Computed values

Calculations on V<sub>2</sub>CaBa<sub>2</sub>O<sub>8</sub> (No. 166) with PBE+U yield a cell parameter a of 5.813 Å and a unit cell dimension c of 20.84 Å.

With r²SCAN, we obtain for Ba2RuNbO6 (P4/mmm) (at 7.5 GPa) a cell parameter a of 4.022 Å, a unit cell dimension c of 7.962 Å, a ρ of 7.280 g/cc, a nearest-neighbor distance averaged over all atoms of 2.137 Å and an average distance from the Ru site to its 6 nearest neighbors of 2.019 Å.

With rev-vdW-DF2, we obtain for HfPbCO (No. 156) (remark: doubtful) a cell parameter a of 3.671 Å and a unit cell dimension c of 6.358 Å.

With GGA-PBE, we obtain for CdZnSSe (Pmm2) a cell parameter a of 4.075 Å, a unit cell dimension b of 4.123 Å, a unit cell dimension c of 5.885 Å, a ρ of 4.850 g/cc and a nearest-neighbor distance averaged over all atoms of 2.463 Å.

With GGA-PBEsol, we obtain for AlNb<sub>4</sub>C<sub>3</sub> MAX phase (external pressure of 4 GPa) a cell parameter a of 3.104 Å, a unit cell dimension c of 23.96 Å, a ρ of 7.218 g/cc, a nearest-neighbor distance averaged over all atoms of 2.256 Å, a minimum first-shell distance around Al of 2.851 Å and a d<sub>max</sub> from Al to its first coordination shell of 3.104 Å. Measurements on AlNb4C3 (P63/mmc) at ambient pressure find a = 3.13, c = 24.12 Å and a density of 6.98 g/cm³.

With GGA-PBE, we obtain for BaSrTi2O6 (P4/mmm) (at 3 GPa) a cell parameter a of 3.960 Å, a unit cell dimension c of 7.916 Å, a ρ of 5.572 g/cc and a nearest-neighbor distance averaged over all atoms of 2.131 Å.

With GGA-PBE, we obtain for NiPd (No. 166) ((0001) in-plane biaxial strain of -0.75%) a cell parameter a of 2.679 Å, a unit cell dimension c of 12.78 Å, a ρ of 10.36 g/cc, a nearest-neighbor distance averaged over all atoms of 2.632 Å, a minimum first-shell distance around Pd of 2.632 Å and a d<sub>max</sub> from Pd to its first coordination shell of 2.679 Å.

Calculations on C11b Cr2Al (I4/mmm) with GGA-PBE yield a cell parameter a of 2.954 Å, a unit cell dimension c of 8.646 Å, a ρ of 5.765 g/cc, a nearest-neighbor distance averaged over all atoms of 2.460 Å, a minimum first-shell distance around Cr of 2.376 Å and a d<sub>max</sub> from Cr to its first coordination shell of 2.376 Å. Experiment gives it a = 3.01 Å (MoSi2 type) and a density of 5.633 g/cm³ (X-ray).

With GGA-PBEsol, we obtain for SnK<sub>2</sub>O<sub>3</sub> (No. 62) a cell parameter a of 5.760 Å, a unit cell dimension b of 10.34 Å, a unit cell dimension c of 6.974 Å, a ρ of 3.918 g/cc, a nearest-neighbor distance averaged over all atoms of 2.214 Å and a minimum first-shell distance around K of 2.632 Å. In the lab, SnK2O3 (Pnma) shows a = 5.74, b = 10.34, c = 7.14 Å (diffraction, on the paper's own axes) and a density of 3.83 g/cm³ (X-ray density, X-ray diffraction).

Calculations on Cd₄NiSm (No. 63) with GGA-PBE yield a cell parameter a of 4.245 Å, a unit cell dimension b of 16.20 Å and a unit cell dimension c of 7.708 Å.

With GGA-PBEsol, we obtain for Ni2ZnGe (Fm-3m) (at 6 GPa) a cell parameter a of 5.668 Å, a ρ of 9.314 g/cc, a nearest-neighbor distance averaged over all atoms of 2.455 Å, a minimum first-shell distance around Ge of 2.455 Å, a d<sub>max</sub> from Ge to its first coordination shell of 2.455 Å and a relative volume variation of -3.073 %.

Calculations on Zr<sub>5</sub>SrBa<sub>4</sub>O<sub>15</sub> (No. 65) ((001) in-plane biaxial strain of +2.25%) with GGA-PBE yield a cell parameter a of 6.099 Å, a unit cell dimension b of 30.47 Å, a unit cell dimension c of 4.170 Å, a ρ of 5.713 g/cc, a nearest-neighbor distance averaged over all atoms of 2.294 Å and a minimum first-shell distance around Zr of 2.085 Å.

With PBE+D3(BJ), we obtain for Pt<sub>2</sub>SnTe<sub>6</sub> (No. 164) (uniaxially strained by -0.8% along [0001]) a cell parameter a of 4.096 Å, a unit cell dimension c of 16.04 Å, a ρ of 9.079 g/cc, a nearest-neighbor distance averaged over all atoms of 2.804 Å, a minimum first-shell distance around Te of 2.705 Å and a d<sub>max</sub> from Te to its first coordination shell of 3.330 Å.

Calculations on SnNiPF (P4/mmm) (at 8 GPa) with GGA-PBE yield a cell parameter a of 3.756 Å, a unit cell dimension c of 4.434 Å, a ρ of 6.035 g/cc, a nearest-neighbor distance averaged over all atoms of 2.217 Å, a minimum first-shell distance around Sn of 2.217 Å and a d<sub>max</sub> from Sn to its first coordination shell of 2.217 Å.

With r²SCAN, we obtain for NbTa<sub>2</sub>HfO<sub>8</sub> (No. 44) (uniaxially strained by -2% along [010]) a cell parameter a of 6.793 Å, a unit cell dimension b of 6.800 Å, a unit cell dimension c of 6.158 Å, a ρ of 8.888 g/cc, a nearest-neighbor distance averaged over all atoms of 2.001 Å and a minimum first-shell distance around Ta of 1.932 Å.

Calculations on LuOs3B2 (P6/mmm) with GGA-PBEsol yield a cell parameter a of 5.472 Å, a unit cell dimension c of 2.996 Å, a ρ of 16.40 g/cc and a nearest-neighbor distance averaged over all atoms of 2.314 Å. Experiment gives LuOs3B2 (P6/mmm) a = 5.449, c = 3.058 Å (polycrystal, 295 K, powder XRD).